DFT results

Ni<sub>2</sub>Co<sub>3</sub>Si<sub>10</sub> (C2/m); DFT-PBE; average DOS within approximately ±0.4 eV of the Fermi level 0.213 states/eV per atom
rhombohedral SnHfZn2O6 (R3, no. 146); DFT-PBEsol; computed E<sub>g</sub> 2.7 eV
NbSi<sub>4</sub>C<sub>3</sub>Ge<sub>2</sub> (P3m1), at 6 GPa; GFN1-xTB (tight binding); cell volume per atom 13 Å^3/atom
NiV<sub>3</sub>Zr<sub>2</sub> (R-3m); DFT-PBEsol; average DOS within approximately ±0.2 eV of the Fermi level 1.156 states/eV per atom
NbW2MoSi8 (P2/m); PET-MAD-S 1.6 (machine-learned potential) (remark: without LO-TO splitting); highest optical phonon frequency at Γ 428 cm-1
Sn<sub>2</sub>Cu<sub>3</sub>Ag<sub>3</sub> (Pmm2); SevenNet-l3i5 (machine-learned potential); formation enthalpy 0.1 eV per atom
MnCo<sub>2</sub>Fe<sub>3</sub> (P4/mmm); RPBE; average DOS within approximately ±0.2 eV of the Fermi level 0.777 states/eV per atom; DOS spin polarization near E<sub>F</sub> 26.38 %; max. atomic spin moment m<sub>s</sub> 2.833 Bohr magnetons
TiSc<sub>2</sub>SrO<sub>6</sub> (R32); DFT-PBEsol (remark: without LO-TO splitting); highest optical phonon frequency at Γ 747 cm-1
GaBNP (P3m1); r²SCAN+D3(BJ)-ATM; C<sub>33</sub> 463.1 GPa; C<sub>44</sub> 93.55 GPa; Poisson's ratio (Hill) 0.203; Vickers hardness H<sub>V</sub> from an empirical formula 19.50 GPa; speed of sound (longitudinal, polycrystalline) 8.819 km/s; transverse wave speed c<sub>T</sub> in a polycrystalline solid 5.385 km/s
Ge<sub>6</sub>S<sub>3</sub>Se<sub>2</sub>Te (P4/mmm); DFT-PBEsol (remark: doubtful: it includes the strain energy of another functional's geometry); formation enthalpy -0.2 eV per atom
NiCoF<sub>4</sub> (Cmmm), +2.4% biaxial strain in the (001) plane; LDA (VWN)+U; net magnetic moment μ 0.2 Bohr magnetons per atom
CaSrHf2O6 (P4/mmm); DFT-PBEsol; cell volume per atom 14 Å^3/atom
L21-AlNi<sub>2</sub>Ti; DFT (LDA); formation enthalpy -0.7 eV per atom
Cd5OSe4 (I4/mmm); MACE-MPA-0 (machine-learned potential); C<sub>44</sub> 22.77 GPa
Hf<sub>6</sub>C<sub>5</sub> (C2/m), +2.4% biaxial strain in the (001) plane, other dimensions held; DFT-PBEsol; mean nearest-neighbour distance 2.256 Å; smallest first-neighbour distance of hafnium 2.231 Å; maximum first-shell bond length around hafnium 2.384 Å
LiMnAsO5 (P-1); DFT (r2SCAN); net magnetic moment μ 0.4 Bohr magnetons per atom
chalcopyrite MgSiAs<sub>2</sub>; DFT (r2SCAN); C<sub>13</sub> 54.09 GPa; C<sub>33</sub> 76.69 GPa; C<sub>44</sub> 47.51 GPa; Poisson's ratio (Hill) 0.289; speed of sound (longitudinal, polycrystalline) 5.505 km/s; transverse wave speed c<sub>T</sub> in a polycrystalline solid 3.001 km/s
cubic GaP, on the lattice of AlP; DFT-PBEsol; computed direct band gap 1.700 eV; vs experiment: unstrained GaP (zincblende, F-43m): smallest direct gap 2.78 eV (300 K, at zone centre)
NiCoNa<sub>2</sub>O<sub>4</sub> (Pc); DFT (r2SCAN); max. atomic spin moment m<sub>s</sub> 3.120 Bohr magnetons
Co<sub>3</sub>RuGe<sub>2</sub>Si<sub>2</sub> (Cm), -3% biaxial strain in the (001) plane, other dimensions held; DFT-PBEsol; average DOS within approximately ±0.2 eV of the Fermi level 0.528 states/eV per atom; E<sub>strained</sub> − E<sub>unstrained</sub> 33.92 meV/atom; avg. in-plane stress (+ = tension) -15.37 GPa
Al<sub>10</sub>WNb (R-3), +2% uniaxial strain along [0001], other dimensions held; DFT-PBEsol; average DOS within approximately ±0.4 eV of the Fermi level 0.237 states/eV per atom; E<sub>strained</sub> − E<sub>unstrained</sub> 5.181 meV/atom; uniaxial stress (+ tensile, − compressive) 5.238 GPa
SnO2 (P6222); DFT (LDA); computed direct band gap 1.907 eV; vs experiment: SnO2 (rutile, P42/mnm): band gap 3.8 eV (powder, UV-vis-NIR diffuse reflectance)
AgLi<sub>3</sub> (Fm-3m), +2.4% biaxial strain in the (001) plane; DFT (LDA); average DOS within approximately ±0.2 eV of the Fermi level 0.370 states/eV per atom; average Fermi velocity 7.575 10⁵ m/s
Pb<sub>5</sub>S<sub>3</sub>Te<sub>2</sub> (R-3m); MACE-MPA-0 (machine-learned potential); cell volume per atom 30 Å^3/atom